compound	space group	functional	V/N [Å3/atom]	experiment
Rb2WN2F2	Fmm2	r²SCAN	17.4	-
In2(C2O4)(SeO3)2·4H2O	P-1	r2SCAN+rVV10	10.5	-
K4CaZnO4	I222	r²SCAN	18.1	-
LaNi2Rh2Sn	Cmmm	r²SCAN	17.2	-
LiCaLaN2	P3m1	GGA-PBEsol	15.5	-
Ac2Hg3Ga5	P-4m2	r²SCAN	23.2	-
YPd2Be2	P4/mmm	GGA-PBEsol	14.7	-
Li2Pt	P-3m1	r²SCAN	13.3	Li2Pt (P6/mmm): volume 13.52 Å³/atom (diffraction)
Heusler LuAu2In	-	GGA-PBEsol	19.7	volume 19.84 Å³/atom (diffraction)
Bi4Re2O13	Pc	r2SCAN+rVV10	16.3	-
LiSr2RhH6	Fm-3m	GGA-PBEsol	11.0	-
AlSi3As	Cc	HSE	21.6	-